HSE06 predicts that bismuth metasilicate (Cmc2$_1$) has a calculated minimum direct band gap of 4.02 eV and a calculated electronic band gap E$_g$ with SOC included of 3.69 eV.
HSE06+D3 gives silver cyanide (R3m) a calculated minimum direct band gap of 4.89 eV, a density of 4.15 g/cm3 and an energy relative to competing phases of 581 meV per atom. In experiments on it, the density is 3.95 g/cm³ (given as specific gravity).
HSE06 predicts that double perovskite Ba$_2$CaTeO$_6$ has a calculated minimum direct band gap of 5.35 eV, a calculated electronic band gap E$_g$ with SOC included of 5.35 eV, a density of 6.03 g/cm3 and an energy relative to competing phases of -76 meV per atom. Experimentally, it has a density of 6.04 g/cm³ (perovskite-type, X-ray density).
HSE06 gives ytterbium(II) fluoride (P4$_2$/mnm) a calculated minimum direct band gap of 1.41 eV.
HSE06 gives NaLiAs2S4 (P1) a calculated minimum direct band gap of 2.01 eV and a calculated electronic band gap E$_g$ with SOC included of 1.97 eV.
HSE06 gives Sc$_2$OSe$_2$ (C2/m) a calculated minimum direct band gap of 2.47 eV.
r2SCAN predicts that Ba$_5$V$_5$O$_{14}$ (P$\bar{3}$m1) has a calculated minimum direct band gap of 0.49 eV.
HSE06 predicts that scheelite-type lithium samarium molybdate (I$\bar{4}$) (remark: 4f levels left out) has a calculated minimum direct band gap of 4.91 eV and a calculated electronic band gap E$_g$ with SOC included of 4.90 eV.
HSE06 gives silver metagermanate (P2$_1$2$_1$2$_1$) a calculated minimum direct band gap of 1.52 eV, a density of 6.33 g/cm3 and an energy relative to competing phases of 8 meV per atom.
r2SCANh gives InAlN2 (Pna21) a calculated minimum direct band gap of 2.75 eV, a calculated electronic band gap E$_g$ with SOC included of 2.74 eV, a density of 5.59 g/cm3 and an energy relative to competing phases of 14 meV per atom. In the lab, Al0.5In0.5N (alloy, wurtzite, P63mc) shows an optical gap of 2.56 eV (film, sputtered on sapphire, degenerate n-type 10^20-10^21 cm-3, Burstein-Moss shifted).
HSE06 predicts that HfZr$_2$N$_4$ (Pnma) has a calculated minimum direct band gap of 1.18 eV.
HSE06 gives delafossite copper scandium oxide (R$\bar{3}$m) a calculated minimum direct band gap of 3.68 eV, a density of 4.56 g/cm3 and an energy relative to competing phases of -13 meV per atom. When CuScO2 (R-3m) is measured, the optical gap is 3.88 eV (3-layer polytype, powder, UV-vis absorption spectra).
HSE06 gives Li$_2$CuSb (F$\bar{4}$3m) a calculated minimum direct band gap of 1.93 eV.
HSE06 predicts that Sr3Al2O6 (I4/mmm) has a calculated minimum direct band gap of 3.86 eV. When Sr3Al2O6 (Pa-3) is measured, the band gap is 6.3 eV.
HSE06 gives yttrium diselenide (Immm) a calculated minimum direct band gap of 1.49 eV.
r2SCAN gives MgGeTeO$_6$ (P$\bar{3}$1c) a calculated minimum direct band gap of 3.64 eV.
HSE06 gives K$_2$Zn$_5$As$_4$ (Cmcm) a calculated minimum direct band gap of 1.50 eV.
HSE06 predicts that monoclinic arsenic(III) telluride has a calculated minimum direct band gap of 0.88 eV. Measurements on As2Te3 (C2/m) find a band gap of 1.0 eV (monoclinic, 0 K).
HSE06 predicts that Al$_2$MoO$_6$ (P4$_2$/mnm) has a calculated minimum direct band gap of 2.21 eV.
HSE06 predicts that Ag2HgSnTe4 (I-42m) has a calculated minimum direct band gap of 0.25 eV.
HSE06 gives La2Ti2O7 (C2/m) a calculated minimum direct band gap of 5.82 eV. When La2Ti2O7 (monoclinic perovskite, P21) is measured, the band gap is 3.8 eV.
HSE06 predicts that Bi$_4$Ta$_2$O$_{11}$ (P$\bar{1}$) has a calculated minimum direct band gap of 4.14 eV, a calculated electronic band gap E$_g$ with SOC included of 3.76 eV, a density of 9.16 g/cm3 and an energy relative to competing phases of -1 meV per atom. In experiments on Bi4Ta2O11 (phase not stated), the density is 9.306 g/cm³ (from XRD lattice parameters).
HSE06 predicts that KGaTe2 (I-42d) has a calculated minimum direct band gap of 2.12 eV.
r2SCAN predicts that HgCdSeS (I2$_1$2$_1$2$_1$) has a calculated minimum direct band gap of 0.39 eV.
HSE06 predicts that CuAu-ordered copper indium sulfide has a calculated minimum direct band gap of 1.20 eV, a density of 4.68 g/cm3 and an energy relative to competing phases of -80 meV per atom. In experiments on CuInS2 (chalcopyrite, I-42d), the band gap is 1.53 eV (300 K) and the density is 4.75 g/cm³.
HSE06 gives Ag$_2$CdSiTe$_2$Se$_2$ (C2) a calculated minimum direct band gap of 1.59 eV.
HSE06 predicts that Be$_2$Si$_2$AsP$_3$ (C2) has a calculated minimum direct band gap of 1.77 eV.
HSE06 gives dysprosium oxytelluride (I4/mmm) (remark: 4f levels left out) a calculated minimum direct band gap of 2.96 eV and a calculated electronic band gap E$_g$ with SOC included of 1.64 eV.
r2SCAN predicts that Sn$_2$SeS (P2$_1$/m) has a calculated minimum direct band gap of 0.78 eV.
HSE06 predicts that Ba$_2$Mn$_2$As$_2$O (P6$_3$/mmc) has a calculated minimum direct band gap of 1.89 eV.
HSE06 predicts that ScInS3 (I41/amd) has a calculated minimum direct band gap of 2.45 eV, a calculated electronic band gap E$_g$ with SOC included of 2.42 eV, a density of 3.63 g/cm3 and an energy relative to competing phases of 23 meV per atom.
HSE06+D3 gives WS2 (R3m) a calculated minimum direct band gap of 2.50 eV, a density of 8.21 g/cm3 and an energy relative to competing phases of -910 meV per atom. Experiment gives it a smallest direct gap of 2.06 eV (3R, 77 K, A exciton transition energy, exciton binding not added) and a density of 7.73 g/cm³ (3R).